Formula & Space group & Case & Theory & Theoretical minimum direct band gap [eV] & measured \\
\hline
ordered Sr$_{0.5}$Ca$_{0.5}$O & P-6m2 & +2% [1-100] uniaxial strain & GW (G0W0@PBE) & 4.699 & - \\
KScSn$_{2}$O$_{6}$ & P4/mmm & pressurized to 8 GPa & AM05 & 2.611 & - \\
indium(III) phosphide & - & +1% (001) biaxial strain & r2SCAN+SOC & 0.749 & unstrained InP (F-43m): band gap = 1.29 eV (298 K) \\
ordered In$_{1.5}$Al$_{0.5}$O$_{3}$ & R3 & - & HSE06 & 3.193 & - \\
K$_{5}$AgS$_{3}$ & P-62m & - & HSE06 & 2.177 & - \\
monoclinic hafnia & P2$_{1}$/c & -0.75% (001) biaxial strain & HSE06@PBE & 5.986 & unstrained HfO2 (monoclinic, P21/c): smallest direct gap = 5.61 eV (powder, 300 K, diffuse reflectance) \\
ordered Ge$_{0.5}$Sn$_{0.5}$SSe & - & freestanding sheet, at the lattice parameters of ZrSnS$_{2}$Se$_{2}$ & PBE & 0.748 & - \\
CuAlO2 & P63/mmc & on the lattice of CuGaO2 & LDA & 2.366 & - \\
cesium hexafluorobismuthate & R-3 & +1% (0001) biaxial strain, out-of-plane dimension fixed & HSE06@PBE & 5.064 & - \\
ordered Ge$_{0.25}$Si$_{0.75}$ & P3m1 & +2.4% (0001) biaxial strain & GFN1-xTB (tight binding) & 0.528 & - \\
InAlBN$_{3}$ & P3m1 & - & r2SCAN+rVV10 & 1.407 & - \\
YScInN$_{3}$ & P3m1 & under +3.6% shear between [11-20] and [0001] & HSEsol & 3.104 & - \\